Sr2Cu2GeSi (space group P4mm); r2SCAN meta-GGA; volume per atom 22 Å^3/atom
MgSn2Bi2 (space group Cmc21); DFT (PBEsol); volume per atom 28 Å^3/atom
ordered Ga0.5Al0.5P (space group No. 115); GFN1-xTB (tight binding); volume per atom 22 Å^3/atom
BZO (space group No. 140); HSE06 hybrid DFT; volume per atom 15 Å^3/atom; vs experiment: BaZrO3 (Pm-3m): volume = 14.73 Å³/atom (diffraction)
ordered W0.5Mo0.5N (space group No. 156); HSE06 hybrid DFT; volume per atom 12 Å^3/atom
Hf3 O8 Si1 (space group No. 121); CHGNet 0.3.0 (machine-learned potential); volume per atom 11 Å^3/atom
In2BiTe (space group R-3m); OFR2; volume per atom 29 Å^3/atom
Ti1 W3 (space group No. 123); DFT (PBEsol); volume per atom 16 Å^3/atom